Calculated properties

TaCo2Al in Fm-3m, uniaxial strain ε = -2.25% along [110] by r²SCAN → density of electronic states g(E) within roughly 0.2 eV on either side of the Fermi level 0.206 states/eV per atom, mean Fermi velocity ⟨vF⟩ 4.885 10⁵ m/s, spin polarisation of the electronic states near the Fermi level 100 %, largest local spin magnetic moment μ_spin 1.162 Bohr magnetons, E_strained − E_unstrained 6.550 meV per atom, σ_uniaxial (tensile > 0) -7.190 GPa [experiment: unstrained TaCo2Al (Fm-3m): ordered moment = 0.75 μB (for Co)]
Ca3Zn2Ga in P4/mmm, (100) plane strained biaxially by +1%, remaining dimensions unchanged by LDA → density of electronic states g(E) within roughly 0.2 eV on either side of the Fermi level 0.556 states/eV per atom
MnP-type nickel monosilicide in Pnma, uniaxial strain ε = +2.25% along [010] by SOGGA → density of electronic states g(E) within roughly 0.2 eV on either side of the Fermi level 0.238 states/eV per atom, E_strained − E_unstrained 2.234 meV per atom, σ_uniaxial (tensile > 0) 2.728 GPa
Ti2TaNb3 in P3m1, lattice parameters set to Ti2TaW3 values by optB88-vdW → density of electronic states g(E) within roughly 0.2 eV on either side of the Fermi level 1.362 states/eV per atom
HgPbS in P3m1, on the lattice of HgSnS by MS0 → density of electronic states g(E) within roughly 0.2 eV on either side of the Fermi level 0.053 states/eV per atom
MgLa2Zn in Fm-3m by HSE06 → density of electronic states g(E) within roughly 0.2 eV on either side of the Fermi level 0.811 states/eV per atom, mean Fermi velocity ⟨vF⟩ 3.919 10⁵ m/s, Voigt–Reuss–Hill shear modulus 22.44 GPa, E_Hill 56.59 GPa, stiffness matrix element C11 54.77 GPa, stiffness matrix element C12 31.78 GPa
Ca2LaSc in P4mm, lattice parameters set to Ca2LaY values by r²SCAN → density of electronic states g(E) within roughly 0.2 eV on either side of the Fermi level 1.305 states/eV per atom, mean Fermi velocity ⟨vF⟩ 1.328 10⁵ m/s, ħω_p (directional average) 1.525 eV, intraband plasma energy for polarisation parallel to the basal plane 1.655 eV, ωp ∥ c 1.224 eV, orientation-averaged ρλ product 46.84 10⁻¹⁶ Ω m²
BaSrPtBr in P2_1/m, lattice parameters set to BaSrPtI values by optB86b-vdW → density of electronic states g(E) within roughly 0.2 eV on either side of the Fermi level 0.406 states/eV per atom
BaRuNiAs2 in I-4m2 by AM05 → density of electronic states g(E) within roughly 0.2 eV on either side of the Fermi level 0.796 states/eV per atom
Hf4SeS in P-6m2 by r²SCAN → density of electronic states g(E) within roughly 0.2 eV on either side of the Fermi level 0.409 states/eV per atom, ħω_p (directional average) 2.478 eV, intraband plasma energy for polarisation parallel to the basal plane 2.720 eV, ωp ∥ c 1.904 eV, orientation-averaged ρλ product 29.10 10⁻¹⁶ Ω m², basal-plane ρλ 24.84 10⁻¹⁶ Ω m²
BaLaCuO4 in I4mm, +3% biaxial strain in the (001) plane, other dimensions held by LDA → density of electronic states g(E) within roughly 0.2 eV on either side of the Fermi level 0.271 states/eV per atom
Ta2V3 in Fmmm by HSE12s → density of electronic states g(E) within roughly 0.2 eV on either side of the Fermi level 0.981 states/eV per atom
SnGe2 in P-3m1, +0.5% (0001) biaxial strain by LDA → density of electronic states g(E) within roughly 0.2 eV on either side of the Fermi level 0.042 states/eV per atom, E_strained − E_unstrained 0.573 meV per atom, average in-plane normal stress (+ tensile, − compressive) 0.695 GPa
Ga3AlN2Sb2 in Cm by r2SCAN+D3(BJ)+SOC (remark: doubtful) → density of electronic states g(E) within roughly 0.2 eV on either side of the Fermi level 0.143 states/eV per atom
TaNi6Sn in P4/mmm by EV93 → density of electronic states g(E) within roughly 0.2 eV on either side of the Fermi level 0.571 states/eV per atom
BaPtAl2 in R3m by r²SCAN → density of electronic states g(E) within roughly 0.2 eV on either side of the Fermi level 0.686 states/eV per atom, mean Fermi velocity ⟨vF⟩ 3.597 10⁵ m/s, ħω_p (directional average) 3.795 eV, intraband plasma energy for polarisation parallel to the basal plane 4.124 eV, ωp ∥ c 3.032 eV, orientation-averaged ρλ product 18.73 10⁻¹⁶ Ω m²
BaTiAs2 in P6_3/mmc, lattice parameters set to BaHfAs2 values by WC → density of electronic states g(E) within roughly 0.2 eV on either side of the Fermi level 0.314 states/eV per atom
Ti4C2PS in P-6m2 by PBEsol → density of electronic states g(E) within roughly 0.2 eV on either side of the Fermi level 0.425 states/eV per atom, Voigt–Reuss–Hill shear modulus 140.3 GPa, E_Hill 340.6 GPa, stiffness matrix element C11 340.5 GPa, stiffness matrix element C12 105.6 GPa, stiffness matrix element C13 130.3 GPa
Ta2NbSi2C5 in P3m1 by HSE06 → density of electronic states g(E) within roughly 0.2 eV on either side of the Fermi level 0.290 states/eV per atom
YGe2 in P6/mmm by MS2 → density of electronic states g(E) within roughly 0.2 eV on either side of the Fermi level 0.458 states/eV per atom, mean Fermi velocity ⟨vF⟩ 7.090 10⁵ m/s
L12 TiRh3 by HSE06 → density of electronic states g(E) within roughly 0.2 eV on either side of the Fermi level 0.595 states/eV per atom, mean Fermi velocity ⟨vF⟩ 5.543 10⁵ m/s
Sc2SbSe in R-3m by HSE06 → density of electronic states g(E) within roughly 0.2 eV on either side of the Fermi level 0.393 states/eV per atom, mean Fermi velocity ⟨vF⟩ 5.923 10⁵ m/s, Voigt–Reuss–Hill shear modulus 48.52 GPa, E_Hill 120.7 GPa, stiffness matrix element C11 136.4 GPa, stiffness matrix element C12 39.33 GPa
ZnTaN2 in I4_1/amd by TM → density of electronic states g(E) within roughly 0.2 eV on either side of the Fermi level 0.225 states/eV per atom
dititanium nitride (Ti2N) in P-3m1 by r²SCAN → density of electronic states g(E) within roughly 0.2 eV on either side of the Fermi level 0.949 states/eV per atom, mean Fermi velocity ⟨vF⟩ 2.356 10⁵ m/s